DFT results

## O7 Sc1 Si2 Y1 [#5]
DFT (r2SCAN) results
lattice constant a: 6.716 Å
lattice constant b: 8.676 Å
lattice constant c: 4.684 Å

## IrPtAl2 intermetallic [#123], (110) facet, 8.2 Å thin film
DFT-PBE results
surface energy: 1.82 J/m²

## CuPt-ordered In2PAs [R3m]
PBE0 results
calculated widest gap near the Fermi level: 1.728 eV
calculated gap between filled and empty levels: 1.728 eV

## PdSe2 [Pa-3], Te substituting for Se, 1 in 16
DFT-PBE results
substitution energy: -0.01 eV

## praseodymium cobalt manganese silicide PrCoMnSi2 [#119], (100) facet, 4.0 Å thin film
DFT-PBEsol results
surface energy: 1.94 J/m²

## bcc Fe [Im-3m], (110) surface, 5.9 Å film
DFT (r2SCAN) results
density of states within about 0.2 eV of the Fermi level: 1.060 states/eV per atom
spin polarisation near the Fermi level: -74.65 %
largest spin moment on one atom: 2.965 μB

## alpha-BiB3O6 [C2], neutral F interstitial, 30-atom cell
DFT (LDA) results
calculated widest gap near the Fermi level: 3.760 eV
calculated gap between filled and empty levels: 0.000 eV
lab value: undoped BiB3O6 (C2): band gap = 4.55 eV (single crystal)

## TiSnS4 [Imma], (110) surface, 10.2 Å film
DFT (LDA) results
remark: doubtful: it includes the strain energy of another functional's geometry
surface energy: 0.43 J/m²